## trigonal F30In4Li2NaRh5 (P-3)
DFT-HSE06 results
theoretical band gap: 3.12 eV

## hexagonal AuCs2 (P6_3/mmc), (21-30) surface plane
r²SCAN+rVV10 results
surface energy: 0.06 J/m2

## monoclinic Co2Rh (C2/m), (001) surface plane
DFT-r2SCAN results
work function: 4.52 eV

## rhombohedral AlGaSr2 (R3m)
DFT-r2SCAN results
volume: 35.5 Å³/atom

## tetragonal AlFO3Zn2 (P4_1)
DFT-r2SCAN results
density: 5.12 g/cm³
energy above competing phases: 55 meV/atom
cohesive energy: 4.70 eV/atom

## cubic PbSe4Sr3 (Pm-3m), (100) surface plane
r²SCAN+rVV10 results
surface energy: 0.47 J/m2

## alpha-PbO2-type GeO2
DFT-HSE06 results
theoretical least direct gap: 4.07 eV
theoretical band gap with spin-orbit coupling: 4.07 eV
expt.: GeO2 (amorphous): optical gap = 5.6 eV (absorption edge, fused glass); GeO2 (rutile, P42/mnm): band gap = 4.68 eV (10 K, optical absorption)

## hexagonal B20Si3Ti13 (P-6m2)
DFT-PBEsol results
shear modulus: 210 GPa
Young's modulus: 483 GPa

## cubic Co7Si4Ti4 (Fd-3m)
DFT-r2SCAN results
largest atomic moment: 0.97 μB
magnetisation: 0.32 T
size of the spin polarisation at Fermi level: 100 %
lead of parallel spins over the best other order: 23 meV per magnetic atom

## orthorhombic C6MoNb5 (Cmcm)
DFT-r2SCAN results
formation energy: -0.52 eV/atom

## NiTiTeO6 (P312)
DFT-HSE06 results
formation energy: -1.76 eV/atom

## La11YRu36Si23C (Amm2)
DFT-r2SCAN results
magnetic moment: 0.00 μB/atom

## hexagonal AgNaO4Sc2 (P6_3/mmc)
DFT-HSE06 results
theoretical band gap: 4.21 eV

## Mo3NiSi4 (R3), (01-12) surface, no spin
DFT-r2SCAN results
surface energy: 2.12 J/m2

## orthorhombic Na3Se4V (Pna2_1)
r²SCAN+rVV10 results
bulk modulus: 24 GPa

## triclinic Cl24Li6NaPb8 (P-1)
HSEsol results
volume: 25.9 Å³/atom

## Cu2GaAlO4 (Pbcn)
DFT-HSE06 results
magnetic moment: 0.00 μB/atom

## wurtzite MgTe
DFT-HSE06 results
theoretical band gap: 3.32 eV
expt.: band gap = 3.49 eV (β, wurtzite, direct)

## CsW4Ni20Cu4Te4 (P4/mmm)
r²SCAN+rVV10 results
bulk modulus: 65 GPa

## triclinic Cu2O17Ti8 (P-1)
r²SCAN+U results
formation energy: -2.91 eV/atom

## tetragonal O17Ra9Sn4 (I-4), (210) surface plane
DFT-r2SCAN results
remark: perhaps lowered by a distortion
surface energy: 0.90 J/m2

## orthorhombic Co2CrFe (Ama2)
DFT-r2SCAN results
bulk modulus: 148 GPa

## orthorhombic AlAsS3Zn3 (Pmn2_1)
DFT-r2SCAN results
magnetic moment: 0.00 μB/atom

## tetragonal Al2CuO4 (I4_1/amd)
r²SCAN+U+rVV10 results
largest atomic moment: 0.75 μB
magnetisation: 0.00 T
lead of parallel spins over the best other order: -4 meV per magnetic atom